DFT results

SrPb2MgNb2O9 (space group P-3m1)
functional: GGA-PBE
largest normal-mode wavenumber at the simulation cell's Brillouin-zone center: 800.0 cm-1

CdHgTe2 (space group R3m), (11-20) surface, 9.4 Å film
functional: PET-OMAD-S (machine-learned potential)
surface energy per unit area: 0.20 J m⁻²

ordered CdSe0.5Te0.5 (space group P3m1), (11-20) surface, 9.1 Å film
functional: GGA-PBE
EA: 4.11 eV

LaYRu6B4 (space group P6/mmm)
functional: RPBE
electronic density of states near the Fermi level (within about 0.4 eV): 0.714 states/eV per atom

MoSSe (space group Pnma), neutral vacancy on the S sublattice (V_S), 24-atom cell
functional: r²SCAN+D3(BJ)
computed max. energy gap near E_F: 0.287 eV
computed energy separation between the highest filled and lowest empty states: 0.287 eV
measured: MoSSe (Janus 1H monolayer, P3m1): optical gap 1.75 eV (monolayer, 77 K, photoluminescence)

Na (space group P63/mmc)
functional: GGA-PBEsol
density: 1.075 g cm⁻³
measured: density 1.009 g/cm³ (hcp, 5 K, X-ray)

GeSi2N4 (space group Pm)
functional: r²SCAN
computed max. energy gap near E_F: 4.000 eV
computed energy separation between the highest filled and lowest empty states: 4.000 eV

ordered Zr0.5Ti0.5N (space group R-3m), substitutional O impurity at the N site (O_N) (next to 3 Ti and 3 Zr), 1 in 16
functional: DFT-LDA
lattice constant a: 3.085 Å
c lattice constant: 30.23 Å
⟨d_NN⟩ (dopant site, 6-fold coordination): 2.250 Å
change in cell volume per atom: 0.098 %

Rh3Si2 (space group P-3m1)
functional: GGA-PBE
electronic density of states near the Fermi level (within about 0.2 eV): 0.240 states/eV per atom

Ge2SbGaTe5 (space group P3m1), neutral vacancy on the Te sublattice (V_Te) (next to 6 Ge), 36-atom cell, from the pure elements
functional: DFT-LDA
remark: doubtful: it includes the strain energy of another functional's geometry
formation enthalpy: 1.59 eV

alpha-CuV2O6 (space group P-1), (100) surface, 10.0 Å film
functional: vdW-DF-C09
E_vac − E_F: 6.20 eV

TiNbSi4 (space group P2_1/m), (010) surface, 3.6 Å film
functional: GGA-PBE
E_vac − E_F: 4.45 eV